Fe4Pt4Ni (I4/mmm), under 16 GPa pressure
functional: LDA
net spin moment: 1.25 μB/atom

Ni3S2 (Cmcm)
functional: r2SCAN
density of states within about 0.2 eV of the Fermi energy: 0.741 states/eV per atom

Mn2Co4SiGe (P4/mmm), (001) biaxial strain, ε = +2%
functional: r2SCAN
volume per atom: 11.4 A^3/atom

MgNbRh2 (Fm-3m)
functional: HISS
computed band gap E_g: 0.00 eV

IF5 (Cmc21), +2% biaxial strain in the (001) plane
functional: LDA
computed band gap E_g: 2.94 eV

BaCaTi2O6 (Pmm2), (100) biaxial strain, ε = +1.2%
functional: PBEsol+U
computed band gap E_g: 2.69 eV

Ti5Pt3Ni2Ge5 (C2), under 10 GPa pressure
functional: PET-OMat-S+D3(BJ) (machine-learned potential)
volume per atom: 15.4 A^3/atom

ZrNbGa4 (P6/mmm)
functional: r2SCAN-L
remark: doubtful: it includes the strain energy of another functional's geometry
heat of formation: -0.22 eV per atom

TiPtNi2Si4 (Pm), -3% uniaxial strain along [001]
functional: PBEsol
density of states within about 0.2 eV of the Fermi energy: 0.575 states/eV per atom

CdTiO3 (P-1), cell parameters taken from CuTiO3
functional: HSE06
computed band gap E_g: 4.41 eV
measured: unstrained CdTiO3 (Pnma): band gap 2.8 eV (powder, diffuse reflectance)

alpha-NiMoO4, (100) biaxial strain, ε = +0.8%
functional: r2SCAN+rVV10
highest spin moment of any atom: 1.658 μ_B
E_strained − E_unstrained: 1.069 meV per atom
mean biaxial stress (tension positive): 1.795 GPa
measured: unstrained NiMoO4 (C2/m): ordered moment 1.62 μB (for Ni, 1.5 K, neutron powder diffraction)

RhZn7 (Fm-3m), cell parameters taken from RhPd7
functional: SG4
isotropic aggregate V_P: 4.138 km/s
polycrystalline transverse sound velocity: 2.061 km/s
elastic-constant Debye temperature T_D: 283.1 K

Mg2Pt9Pd (P4/mmm)
functional: r2SCAN
heat of formation: -0.45 eV per atom

SrTiV2O8 (C2/m)
functional: LDA+U
remark: doubtful: it includes the strain energy of another functional's geometry
total energy with respect to the P-3m1 structure: -16.84 meV per atom

TaW3S7Te (P3m1)
functional: rev-vdW-DF2
volume per atom: 19.1 A^3/atom

Li2Ta2SeTe3 (P3m1), under 2 GPa pressure
functional: PBEsol
effective mass of electrons: 0.40 m_e

NbMo2Pt2Si6 (Cm)
functional: HSE06
volume per atom: 14.3 A^3/atom

Ni2Si (Pnma), -1.5% biaxial strain in the (100) plane
functional: mBEEF
density of states within about 0.4 eV of the Fermi energy: 0.365 states/eV per atom

Hg2Be3SSe4 (R3m)
functional: PET-MAD-S 1.6 (machine-learned potential)
minimum optical phonon frequency ω_min at the Γ point (imaginary modes negative): 14.76 cm-1

SrPbW2O8 (I-4)
functional: AK13
computed band gap E_g: 4.26 eV

TaNb2TiCo8 (P3m1)
functional: r2SCAN
remark: doubtful
volume per atom: 12.8 A^3/atom

β-BeO, (100) biaxial strain, ε = +3%
functional: Tersoff (force field)
E_strained − E_unstrained: 20.10 meV per atom
mean biaxial stress (tension positive): 12.85 GPa

TiNiCu4Al2 (Pmmm)
functional: PBEsol
heat of formation: -0.16 eV per atom

NiO (R3m)
functional: PBEsol
electron spin polarization in an energy window around E_F: -34.09 %
highest spin moment of any atom: 1.338 μ_B
measured: NiO (rock salt, Fm-3m): ordered moment 2 μB (for Ni)